Ta3Zr in Fm-3m, on the lattice of TiTa3 by HSE06 -> bulk modulus 212 GPa
AuPt5 in P4/mmm by PET-OMat-S (machine-learned potential) -> elastic constant C44 55.59 GPa, Poisson's ratio (Hill average) 0.417, longitudinal speed of sound in a polycrystal 3.636 km/s, transverse speed of sound in a polycrystal 1.375 km/s, elastic Debye temperature 184.4 K
ordered AlAs0.75Sb0.25 in R3m, +1% uniaxial strain along [0001] by r2SCAN -> hole mass (harmonic mean over directions) 0.275 m_e, energy relative to the unstrained cell 0.973 meV/atom, uniaxial stress, positive in tension 1.281 GPa
CaCu2Ga4Y in Amm2 by PET-MAD-S 1.6 (machine-learned potential) -> shear modulus (Hill average) 44.46 GPa, Young's modulus (Hill average) 111.5 GPa, Poisson's ratio (Hill average) 0.254, longitudinal speed of sound in a polycrystal 4.647 km/s, transverse speed of sound in a polycrystal 2.669 km/s, elastic Debye temperature 338.1 K
HfZrAsP in P-6m2 by TM -> volume 18.7 Å³/atom
InGaAl4Bi2Sb4 in Cm by revM11 -> calculated smallest direct gap 4.430 eV
YInPb2O7 in Imma by GW (G0W0 from HSE06) -> calculated band gap 1.64 eV
silver aluminum selenide in P-4m2, -3% biaxial strain in the (001) plane by HSE06 -> volume 24.0 Å³/atom; vs lab value: unstrained AgAlSe2 (I-42d): volume 23.83 Å³/atom (diffraction)
O4WY in I41/a by r2SCAN -> density 7.469 g/cm³, mean distance to the nearest neighbour 1.936 Å, lattice constant a 5.226 Å, lattice constant c 10.97 Å, mean distance from the Y site to its 8 nearest neighbours 2.361 Å
In3NP2 in P3m1, -0.8% biaxial strain in the (0001) plane by SevenNet-l3i5 (machine-learned potential) -> volume 22.1 Å³/atom
L12 FePd3 in Pm-3m, at 2.5 GPa by r2SCAN -> calculated band gap 0.00 eV; vs lab value: FePd3 (Pm-3m) at ambient pressure: band gap 0 eV (a metal, no gap)
Pt3Si3Ti2Zr in P3m1, +2% biaxial strain in the (0001) plane by vdW-DF-C09 -> mean electron mass 0.50 m_e
ClF3V in Pm-3m by LAK -> largest spin moment on one atom 1.800 μB
PtNi2Te3Se3 in R3, on the lattice of PtPd2Te3Se3 by LDA -> density of states within about 0.2 eV of the Fermi level 0.448 states/eV per atom
SnMg4O5 in I4/mmm by r2SCAN -> density 4.378 g/cm³, mean distance to the nearest neighbour 2.072 Å, lattice constant a 3.161 Å, lattice constant c 22.47 Å, mean distance from the Sn site to its 6 nearest neighbours 2.350 Å
FeNb4Ta3 in P4/mmm, spins alternating (110) planes by r2SCAN (remark: doubtful: it includes the strain energy of another functional's geometry) -> energy relative to the ferromagnetic start 148.7 meV per Fe atom
Al3Fe4Mn in P4/mmm by PBEsol+SOC (remark: doubtful: the run may have ended in a false, metastable or unconverged electronic or spin state) -> net moment 0.25 μB/atom
CoFe2Ge8Ni in Immm, +1.6% biaxial strain in the (010) plane, other dimensions held by HSE06 -> net moment 0.19 μB/atom
ordered Cs0.5Rb1.5MnSb2 in Amm2 by r2SCAN -> density 4.268 g/cm³, mean distance to the nearest neighbour 3.176 Å, lattice constant a 6.201 Å, lattice constant b 7.543 Å, lattice constant c 16.41 Å, mean distance from the Mn site to its 4 nearest neighbours 2.758 Å
Al2Ca4Cu5Zn in Amm2 by r²SCAN+D3(BJ) -> density of states within about 0.4 eV of the Fermi level 0.447 states/eV per atom
BiNa3Sb2Sr3 in P-62m by HSE06 -> mean electron mass 0.11 m_e
BiI6InNa2 in R3 by LDA (remark: doubtful) -> mean electron mass 0.59 m_e
Ir6MoTa in P-6m2 by MACE-MPA-0 (machine-learned potential) -> energy of formation -0.47 eV/atom
ordered GaTa0.25Nb0.75O4 in C2, -3.6% uniaxial strain along [001], other dimensions held by HSE06 -> calculated smallest direct gap 5.005 eV, energy relative to the unstrained cell 16.21 meV/atom, uniaxial stress, positive in tension -13.49 GPa
S6Se4Sn3Zr2 in P3m1 by PET-OMat-S+D3(BJ) (machine-learned potential) -> volume 23.4 Å³/atom
aluminum selenide in Pna21, -1.6% uniaxial strain along [100] by r2SCAN -> volume 21.8 Å³/atom; vs lab value: unstrained Al2Se3 (Cc): volume 24.63 Å³/atom (diffraction)
Cl4Cs2F2Mn in I4/mmm by DD-RSH-CAM -> net moment 0.33 μB/atom
MgPb5Se6 in C2/m by HSE06 -> mean distance from the Mg site to its 6 nearest neighbours 2.837 Å
Mg2PbCl6 in P-31m, +1.5% biaxial strain in the (0001) plane by HSE06 -> calculated smallest direct gap 5.255 eV, energy relative to the unstrained cell 2.066 meV/atom, mean in-plane stress, positive in tension 0.909 GPa
NbRh3 in P63/mmc by LDA -> density of states within about 0.2 eV of the Fermi level 0.649 states/eV per atom
Al2GeMgO6 in R3 by PBEsol -> shear modulus (Hill average) 125.9 GPa, Young's modulus (Hill average) 315.5 GPa, elastic constant C11 404.5 GPa, elastic constant C12 148.3 GPa, elastic constant C13 106.1 GPa
Al2Co3Cu3 in Amm2, -0.75% biaxial strain in the (001) plane by MACE-MPA-0 (machine-learned potential) -> energy relative to the unstrained cell 1.028 meV/atom, mean in-plane stress, positive in tension -1.891 GPa